First-principles data

At the DFT (PBEsol) level, CaPb3O2Po2 in Imma (remark: doubtful) shows a hole mass (harmonic mean over directions) of 0.362 m_e.

At the r²SCAN+SOC level, a Mo8Ru(110) slab in No. 139 (19.8 Å thick) (remark: doubtful: it includes the strain energy of another functional's geometry) shows a surface energy of 3.07 J/m².

At the r2SCAN meta-GGA level, a nickel atom occupying a scandium lattice site (site 2 of 2) in Sc2S3 in No. 70 (1-in-16 replacement) shows a substitution energy of 5.97 eV.

According to r2SCAN meta-GGA, a Sc2Zn(100) slab in No. 139 (6.5 Å thick) has a surface energy of 1.44 J/m².

According to HSE06 hybrid DFT, Ru3CuAl8 in Immm (remark: doubtful: it includes the strain energy of another functional's geometry) has an energy of formation of -0.65 eV per atom.

According to DFT (PBEsol), Pb2CdTe3 in Immm has an elastic Debye temperature of 172.7 K.

According to HSE06 hybrid DFT, an Ag2HgGeS2Se2(110) slab in No. 42 (5.8 Å thick) has a computed band gap of 2.05 eV.

At the DFT (PBEsol) level, Cs2NiCl5 in I4mm shows a bulk modulus of 12 GPa.

According to r2SCAN meta-GGA, a neutral Fe interstitial in Fe9O10 in P-1 (38-atom cell) (remark: not the ground state; doubtful: the result may have an error that comes from the set-up or the analysis) has a largest shift of a host atom of 2.683 Å.

According to PET-OMAD-S (machine-learned potential), a neutral silver-on-aluminum antisite (next to 6 Al and 6 Cu) in Ag2Cu3Al2 in No. 160 (28-atom supercell, elemental reference states) has a defect formation energy of 0.30 eV.

At the r2SCAN meta-GGA level, a Sc2Co3Ga(10-10) slab in No. 194 (4.3 Å thick) shows a net moment of 0.68 μB per atom.

At the r²SCAN+D3(BJ) level, a 2D sheet of CuBiSeTe in No. 166 (N = 2 layers) shows an electron affinity of 4.51 eV.

At the HSE06+D3(BJ) level, a neutral In-on-Se antisite (site 4 of 4) in In3Se2S in P3m1 (48-atom cell) shows a computed gap between filled and empty levels of 0.000 eV and a largest spin moment on one atom of 0.193 μB.

At the TM level, a neutral vacancy on the hafnium sublattice (site 6 of 6) in Hf6TiC5N2 in No. 8 (42 atoms/cell) shows a density of states within about 0.4 eV of the Fermi level of 0.176 states/eV per atom.

According to HISS+SOC, a BaMoO4(001) slab in No. 11 (22.4 Å thick) has an electron affinity of 0.91 eV.

According to r²SCAN+SOC, MgZrPtAg in No. 216 has a computed band gap of 0.00 eV.

At the r2SCAN meta-GGA level, a neutral vacancy on the zirconium sublattice (next to 2 Ge and 4 Si) in Zr3GeSi in No. 12 (30 atoms/cell) shows a mean outward shift of the defect site's first shell of neighbours of -0.021 Å and a largest shift of a host atom of 0.101 Å.

According to DFT (PBEsol), an InGaAl3Sb5(11-20) slab in No. 160 (8.8 Å thick) has a computed smallest direct gap of 1.116 eV.

Measurements on ZnTe (F-43m) find a volume of 28.22 Å³/atom (diffraction). At the PET-MAD-S 1.6 (machine-learned potential) level, ZnTe in No. 136 shows a volume of 30.0 Å³ per atom.

At the WC level, BaCoS2O8 in No. 12 shows a largest spin moment on one atom of 2.579 μB.

According to HSE06+D3(BJ), a sheet of NbVS5 in P21/m (2 layers) has a computed band gap of 0.00 eV.

At the r2SCAN meta-GGA level, a neutral vacancy on the oxygen sublattice (3-fold site) in MgFeCo3O8 in No. 166 (26-atom supercell, elemental reference states) (remark: doubtful: the cell isn't fully relaxed) shows a defect formation energy of 2.93 eV.

At the r²SCAN+SOC level, the (101) surface of TaSn2 in I4/mcm (4.3 Å film) (remark: doubtful: the cells may differ in a second way, such as a distortion that only some of them made, so their differences needn't come from the stated change) shows a work function of 4.41 eV.

At the PET-OMat-S (machine-learned potential) level, CoAgAl2 in No. 225 (remark: without LO-TO splitting) shows a top optical phonon of 272 cm⁻¹.

According to DFT (PBEsol), a neutral vacancy on the silicon sublattice in CaFe2SiP in No. 107 (25-atom supercell, elemental reference states) has a defect formation energy of 3.66 eV.

According to r2SCAN meta-GGA, the (100) surface of Pt7SnSb2 in I4/mmm (4.0 Å film) has a mean distance to the nearest neighbour of 2.615 Å, a distance between the film's outermost nuclei of 5.862 Å and a shortest distance between two atoms of 2.585 Å.

According to HSE06+D3(BJ), Nb2WReSe8 in No. 25 has a density of states within about 0.4 eV of the Fermi level of 0.238 states/eV per atom, a spin polarisation near the Fermi level of -42.55 % and a largest spin moment on one atom of 0.597 μB.

According to HSE06 hybrid DFT, a W8Ru(100) slab in No. 139 (9.4 Å thick) (remark: doubtful: it includes the strain energy of another functional's geometry) has a surface energy of 4.43 J/m².

According to DFT (PBEsol), a chromium atom occupying a cobalt lattice site (site 2 of 2) in Co3Se4O10Cl2 in No. 12 (1-in-6 replacement) (remark: doubtful: the cell isn't fully relaxed) has a net spin moment of the cell of 17 μB and a largest spin moment on one atom of 2.451 μB.

At the DFT-LDA level, the (110) surface of Mg3BN3 in P4/mmm (8.7 Å film) (remark: doubtful: it includes the strain energy of another functional's geometry) shows a surface energy of 0.94 J/m².

At the HSE06 hybrid DFT level, a neutral N vacancy in Cs2FeNiC6N6 in Fm-3m (32-atom cell, from the pure elements) (remark: doubtful: it includes the strain energy of another functional's geometry) shows a defect formation energy of 6.03 eV.

At the vdW-DF-C09 level, neutral interstitial copper in HfZrSn2S8 in No. 10 (24 atoms/cell) (remark: doubtful) shows a net spin moment of the cell of 0.266 μB and a largest spin moment on one atom of 0.035 μB.